Within PBEsol, ZnWO4 [P2/c] (under uniaxial strain of +1% in the [010] direction) is found to have a volume of 10.9 Å³ per atom. As measured, unstrained ZnWO4 (P2/c) has a volume of 11.03 Å³/atom (diffraction).
CaO [P63/mmc] was studied in LDA, where its lowest optical phonon at the zone centre (negative if imaginary) equals 203.1 cm⁻¹.
Within HSE06, Ba2LaBiO6 [Fm-3m] is found to have a calculated smallest direct gap of 4.054 eV. In the lab, Ba2LaBiO6 (monoclinic double perovskite, C2/m) shows an optical gap of 1.77 eV (powder, diffuse reflectance).
MgAgGaSe3 [Cm] was studied in GW (G0W0@HSE06), where its calculated band gap equals 1.71 eV.
Within PBEsol, ilmenite NaNbO3 ((0001) plane strained biaxially by -2%) is found to have a static dielectric constant of 14.1. In the lab, unstrained NaNbO3 (perovskite, Pbcm) shows a static permittivity of 350.
Within r2SCAN, KAlSbH [R3m] is found to have a lattice constant a of 4.359 Å, a lattice constant c of 19.06 Å, a density of 3.000 g/cm³, a mean distance to the nearest neighbour of 2.191 Å, a shortest distance from K to its first shell of neighbours of 2.771 Å and a longest distance from K to its first shell of neighbours of 2.771 Å.
Within PET-OMAD-S (machine-learned potential), B2 YAl is found to have a volume of 22.6 Å³ per atom.
Within MS2, Ca2Ni3Sn [R-3m] is found to have a density of states within about 0.2 eV of the Fermi level of 0.571 states/eV per atom.
Within r2SCAN, Sr2AlO3H [I4mm] ((110) plane strained biaxially by -1.5%) is found to have a lowest optical phonon at the zone centre (negative if imaginary) of 132.7 cm⁻¹, a mean electronic relative permittivity of 3.557 and a long-wavelength refractive index (mean over directions) of 1.886.
FePSe [Pmn2_1] was studied in PBEsol+SOC, where its net magnetic moment equals 0.25 μB per atom.
Within r2SCAN, Ga2Al2P3Sb [Cmm2] is found to have a mean electron effective mass of 0.22 electron masses.
Within r2SCAN, Fe2Ni [Fd-3m] is found to have a net magnetic moment of 2.05 μB per atom.